Task: estimate the r²SCAN result for SrCaNCl in R3m.
Answer: volume 21 Å³/atom

Task: estimate the MACE-MPA-0 (machine-learned potential) result for RhRu₆ in No. 12.
Answer: volume 14 Å³/atom

Q: What does GGA-PBEsol give for MgIn2AlSn2 in Ibam?
A: The volume is 25 Å³/atom.

Q: What does PET-OMat-S (machine-learned potential) give for Pt₂CuIn in No. 123?
A: The volume is 16 Å³/atom.

Task: estimate the SOGGA result for Pd₂Co₂Ni₂Si₂Ge in No. 6.
Answer: volume 12 Å³/atom

Q: What does GGA-PBEsol give for MnCu₂Ga in No. 225?
A: The volume is 12 Å³/atom.

Task: estimate the rev-vdW-DF2 result for CoSBr in No. 12.
Answer: volume 19 Å³/atom

Task: estimate the BEEF-vdW result for LiAgAl₂Se₄ in No. 82.
Answer: volume 25 Å³/atom

Q: What does SevenNet-0 (machine-learned potential) give for YPd2Si2 in I4/mmm?
A: The volume is 17 Å³/atom.

Task: estimate the HSE12s result for GaSnBi in No. 8 (remark: doubtful: the k-mesh, or the interpolation on it, may be too coarse).
Answer: volume 26 Å³/atom

Task: estimate the SevenNet-l3i5 (machine-learned potential) result for Pt₂Cu in No. 63.
Answer: volume 15 Å³/atom

Task: estimate the GGA-PBEsol result for Cs₂TaCl₆ in No. 164.
Answer: volume 29 Å³/atom
In experiments on Cs2TaCl6 (Fm-3m), the volume is 30.10 Å³/atom (200 K, diffraction).

Q: What does PET-OMat-S (machine-learned potential) give for Zr₄PtGa in No. 97?
A: The volume is 20 Å³/atom.

Task: estimate the GGA-PBEsol result for TaNbRh6Co6Al2 in Imm2.
Answer: volume 13 Å³/atom

Task: estimate the GGA-PBEsol result for MgZrRh in Pnma.
Answer: volume 18 Å³/atom

Q: What does GGA-PBEsol give for Ba₅SrS₄O₂ in No. 12?
A: The volume is 27 Å³/atom.

Q: What does GGA-PBEsol give for Cu3Au-type HfRh₃?
A: The volume is 15 Å³/atom.
In experiments on it, the volume is 14.96 Å³/atom (diffraction).

Q: What does r²SCAN give for SrZn2P2 in P-3m1?
A: The volume is 20 Å³/atom.

Q: What does r2SCAN+D3(BJ) give for In₄GaPSb₄ in No. 8?
A: The volume is 31 Å³/atom.

Task: estimate the PET-OMat-S (machine-learned potential) result for Ag₄Zn₅ in No. 139.
Answer: volume 16 Å³/atom

Task: estimate the HSE result for Be₂Zn₃Se₅ in No. 160.
Answer: volume 21 Å³/atom

Task: estimate the MACE-MPA-0 (machine-learned potential) result for aluminum antimonide in No. 194.
Answer: volume 24 Å³/atom
Measurements on AlSb (F-43m) find a volume of 28.86 Å³/atom (diffraction).

Task: estimate the r²SCAN result for IrNi₅ in No. 38.
Answer: volume 11 Å³/atom

Task: estimate the SevenNet-0 (machine-learned potential) result for Ti₂Ag₅ in No. 139.
Answer: volume 18 Å³/atom